G-phase Co16Ta6Si7 / r2SCAN meta-GGA / bulk modulus B_0: 244 GPa
Sr3Ta2O8 [I41/a] / r2SCAN meta-GGA / bulk modulus B_0: 117 GPa
calcium silver telluride CaAg2Te2 [P-3m1] / r2SCAN meta-GGA / bulk modulus B_0: 46 GPa
Sr-Mg-Ga compound SrMg4Ga2 [Cmmm] / r2SCAN meta-GGA / bulk modulus B_0: 43 GPa
rutile CrO2 / r2SCAN+U / bulk modulus B_0: 244 GPa [experimental value: bulk modulus 235 GPa (powder, high-pressure X-ray diffraction)]
tantalum vanadium oxide TaVO5 [Pnma] / r2SCAN meta-GGA / bulk modulus B_0: 124 GPa
double perovskite Ba2ScTaO6 [Fm-3m] / r2SCAN meta-GGA / bulk modulus B_0: 163 GPa
Mn5SiB2 [I4/mcm] / r2SCAN meta-GGA / bulk modulus B_0: 164 GPa
Cu3VO6 [Cmc21] / r2SCAN+U / bulk modulus B_0: 59 GPa
CrB-type ScSi / r2SCAN meta-GGA / bulk modulus B_0: 107 GPa
magnesium vanadium oxide Mg8V5O16 [P1] / r2SCAN+U / bulk modulus B_0: 166 GPa
Ga3O3N [R-3m] / r2SCAN+rVV10 / bulk modulus B_0: 218 GPa
Ca-Au-In compound Ca2AuIn8 [P4/mmm] / r2SCAN meta-GGA / bulk modulus B_0: 48 GPa
Cd2OSe [I-42d] / r2SCAN meta-GGA / bulk modulus B_0: 75 GPa
lithium nickel silicide LiNi2Si [Fm-3m] / r2SCAN meta-GGA / bulk modulus B_0: 166 GPa
Ta-Al compound TaAl2 [I41/amd] / r2SCAN meta-GGA / bulk modulus B_0: 147 GPa
strontium nickel antimonide Sr5Ni2Sb [I4/mcm] / r2SCAN meta-GGA / bulk modulus B_0: 30 GPa
GdCu4Ga [Cmmm] / r2SCAN meta-GGA / bulk modulus B_0: 118 GPa
mercury zinc selenide HgZn3Se4 [P-43m] / r2SCAN+rVV10 / bulk modulus B_0: 64 GPa
Tc-Zn-Sn compound TcZnSn4 [I4/mcm] / r2SCAN meta-GGA / bulk modulus B_0: 93 GPa
calcium tantalum oxide Ca4Ta2O9 [P-3c1] / r2SCAN meta-GGA / bulk modulus B_0: 128 GPa
potassium hafnium oxide K2HfO3 [P63/mcm] / r2SCAN meta-GGA / bulk modulus B_0: 86 GPa
Gd4SiS3 [R-3m] / r2SCAN meta-GGA / bulk modulus B_0: 81 GPa
CaMg3Si4O12 [C2] / r2SCAN meta-GGA / bulk modulus B_0: 104 GPa